DFT results

formula	symmetry	system	functional	density of electronic states g(E) within roughly 0.2 eV on either side of the Fermi level [states/eV per atom]	largest single-site spin moment (m_max) [μB]	energy relative to the ferromagnetically initialized state [meV per Fe atom]	experiment
beta-iron monoboride	Pnma	AFM stacking of FM (010) layers	PBE	0.833	1.117	57.57	FeB (Pnma): ordered moment 1.1 μB (for Fe, 4 K, magnetisation)